Simulation summary

In experiments on unstrained AlAgSe2 (chalcopyrite, I-42d), the band gap is 2.55 eV. Within HSE06, AlAgSe2 in #115 (under biaxial strain of +3% in the (001) plane, other dimensions fixed) is found to have a calculated band gap Eg of 1.6 eV.
Within HSE06+D3(BJ), OCl2 in #141 (at 0.5 gigapascals) is found to have a calculated band gap Eg of 2.7 eV.
Within PBEsol, Pt4Pd in #12 (uniaxial strain ε = -1% along [010]) is found to have a calculated band gap Eg of 0.0 eV.
Within PBEsol, Cu4Co8Nb3Hf in #221 is found to have a calculated band gap Eg of 0.0 eV.
In experiments on TiSe2 (1T, normal state (1x1x1), P-3m1), the band gap is 0.08 eV (300 K, ARPES). TiSe2 in P63/mmc was studied in rev-vdW-DF2, where its calculated band gap Eg equals 0.0 eV.
In the lab, S (native sulfur, Fddd) at ambient pressure shows a band gap of 2.6 eV (approximate). S in #63 (at 6 gigapascals) was studied in TASK, where its calculated band gap Eg equals 1.1 eV.
Within HSE06+D3(BJ), C5H6N2O5 in P-1 (-2.4% biaxial strain in the (001) plane) is found to have a calculated band gap Eg of 3.5 eV.
ordered Cd0.75Hg0.25Se0.625Te0.375 in #156 was studied in r2SCAN0, where its calculated band gap Eg equals 1.2 eV.
Sc3Y2LaO9 in #8 was studied in PBE0, where its calculated band gap Eg equals 5.6 eV.
Within OFR2, Ni7Pt in #187 is found to have a calculated band gap Eg of 0.0 eV.
When CuScS2 (P3m1) is measured, the band gap is 1.8 eV (optical absorption). Within HSE06, CuScS2 in P-4m2 is found to have a calculated band gap Eg of 2.4 eV.
Within r2SCAN+SOC, Ga7P2Bi4Sb in R3m is found to have a calculated band gap Eg of 0.0 eV.
Within r²SCAN, CdYAsO in #129 (with the lattice vectors of YZnAsO) is found to have a calculated band gap Eg of 1.5 eV.
Within DD-r2SCANH, C6H10N2O4 in Ibam (at 8 GPa) is found to have a calculated band gap Eg of 3.1 eV.
C2MgN2Se2 in #14 was studied in HSE12s, where its calculated band gap Eg equals 4.0 eV.
Rb2CuBrCl2I in Amm2 was studied in M08-SO (remark: not the ground state), where its calculated band gap Eg equals 4.8 eV.